First-principles data

BaWSe4 (I41/amd), under biaxial strain of +1% in the (001) plane / PBEsol (remark: doubtful) / mean electronic dielectric constant ε∞: 5.798 / zero-frequency electronic refractive index (directional average): 2.408
TeSeO4 (C2221) / r2SCAN / mean electronic dielectric constant ε∞: 4.931 / zero-frequency electronic refractive index (directional average): 2.221
InCdBiBr6 (P312) / PBEsol / mean electronic dielectric constant ε∞: 4.994 / zero-frequency electronic refractive index (directional average): 2.235
lithium tetraselenophosphate (Li3PSe4) (Pmn21) / r2SCAN+D3(BJ) / mean electronic dielectric constant ε∞: 4.545 / zero-frequency electronic refractive index (directional average): 2.132
BeSe (P42/mnm) / r2SCAN+D3(BJ) / mean electronic dielectric constant ε∞: 5.367 / zero-frequency electronic refractive index (directional average): 2.317 / ne − no: -0.028; vs measured: BeSe (F-43m): electronic permittivity = 6.1
wurtzite boron monophosphide / r2SCAN / mean electronic dielectric constant ε∞: 8.677; vs measured: BP (zincblende, F-43m): electronic permittivity = 8.6
AgZnAsO4 (I-4), under biaxial strain of -0.75% in the (001) plane / HLE16 / mean electronic dielectric constant ε∞: 2.738 / zero-frequency electronic refractive index (directional average): 1.655
Ac2O2Se (P-3m1) / r2SCAN / mean electronic dielectric constant ε∞: 4.735 / zero-frequency electronic refractive index (directional average): 2.176 / ne − no: 0.026
HfTi3Ge2C6 (P3m1) / PBEsol (remark: doubtful) / mean electronic dielectric constant ε∞: 16.62 / Tr(κL)/3 at 300 K: 40.04 W/(m·K) / κL (⊥ c, 300 K): 56.47 W/(m·K) / lattice thermal conductivity in the c direction at 300 K: 7.168 W/(m·K) / orientation-averaged phonon thermal conductivity at 300 K for isotopically pure material: 48.05 W/(m·K) / zero-frequency electronic refractive index (directional average): 4.077
TiSiC2 (P63mc) / PBEsol (remark: doubtful) / mean electronic dielectric constant ε∞: 14.92 / Tr(κL)/3 at 300 K: 71.35 W/(m·K) / κL (⊥ c, 300 K): 86.12 W/(m·K) / lattice thermal conductivity in the c direction at 300 K: 41.83 W/(m·K) / orientation-averaged phonon thermal conductivity at 300 K for isotopically pure material: 75.97 W/(m·K) / zero-frequency electronic refractive index (directional average): 3.863
Ca2SiSe4 (Ama2) / r2SCAN / mean electronic dielectric constant ε∞: 5.429 / zero-frequency electronic refractive index (directional average): 2.330
K3La3S3TeSe2 (Cm) / PBEsol / mean electronic dielectric constant ε∞: 5.381 / zero-frequency electronic refractive index (directional average): 2.320
SnSi4O9 (C2) / PBEsol / mean electronic dielectric constant ε∞: 3.576 / zero-frequency electronic refractive index (directional average): 1.891
FrAuS (Cmcm) / PBEsol (remark: doubtful) / mean electronic dielectric constant ε∞: 4.996 / zero-frequency electronic refractive index (directional average): 2.235
RbTlS (P3m1) / PBEsol / mean electronic dielectric constant ε∞: 5.735 / zero-frequency electronic refractive index (directional average): 2.395
NaLiCdO2 (P3m1), biaxially strained by +3% in the (11-20) plane, cell otherwise fixed / PBEsol (remark: doubtful) / mean electronic dielectric constant ε∞: 4.619 / zero-frequency electronic refractive index (directional average): 2.149
Cs2Na2Mg4As3P (I4mm) / PBEsol (remark: doubtful) / mean electronic dielectric constant ε∞: 7.364 / zero-frequency electronic refractive index (directional average): 2.714
lanthanum disulphide (LaS2) (Immm) / r2SCAN / mean electronic dielectric constant ε∞: 5.589 / zero-frequency electronic refractive index (directional average): 2.364
InGaAlP3 (Cmc21) / PBEsol (remark: doubtful) / mean electronic dielectric constant ε∞: 9.840 / Tr(κL)/3 at 300 K: 28.29 W/(m·K) / orientation-averaged phonon thermal conductivity at 300 K for isotopically pure material: 28.50 W/(m·K) / zero-frequency electronic refractive index (directional average): 3.137
Fr2TlInI6 (Fm-3m) / HLE16 / mean electronic dielectric constant ε∞: 3.724 / zero-frequency electronic refractive index (directional average): 1.930 / ne − no: 0.000
hafnium dioxide (HfO2) (Pbcn) / r2SCAN+D3(BJ)-ATM / mean electronic dielectric constant ε∞: 4.384 / zero-frequency electronic refractive index (directional average): 2.094; vs measured: HfO2 (phase not stated): electronic permittivity = 4 (from refractive index squared), refractive index = 1.95 (infrared)
KAlS2 (C2) / r2SCAN / mean electronic dielectric constant ε∞: 2.937 / zero-frequency electronic refractive index (directional average): 1.714
HgBiSbF8 (Cm) / PBEsol / mean electronic dielectric constant ε∞: 3.298 / zero-frequency electronic refractive index (directional average): 1.816
Cs2CdZrO4 (I-4) / AK13 / mean electronic dielectric constant ε∞: 3.054 / zero-frequency electronic refractive index (directional average): 1.747 / ne − no: -0.049